Calculations on trigonal Cd6S5Se (space group P-3m1, #164) with MACE-MPA-0 (machine-learned potential) yield a bulk modulus of 68 GPa.
Calculations on zinc-blende BeTe with DFT-LDA yield a bulk modulus of 65 GPa. Experiment gives it a bulk modulus of 66.8 GPa (zinc blende (B3), powder, 300 K).
Calculations on monoclinic Ca3Mg3Ag2Au4 (space group Cm, #8) with DFT (PBEsol) yield a bulk modulus of 41 GPa.
With HSE06 hybrid DFT, we obtain for trigonal HfCr2SiC4 (space group P3m1, #156) a bulk modulus of 204 GPa.
Calculations on BeCuP (space group R-3m) with PET-OMAD-S (machine-learned potential) yield a bulk modulus of 128 GPa.
Calculations on trigonal TiSnTe4 (space group P3m1, #156) with rVV10 yield a bulk modulus of 30 GPa.
With DFT (PBEsol), we obtain for cubic PtPdAl2 (space group Fm-3m, #225) a bulk modulus of 188 GPa.
Calculations on hexagonal Ba2NiAuAs2 (space group P-6m2, #187) with PET-OMat-S (machine-learned potential) yield a bulk modulus of 58 GPa.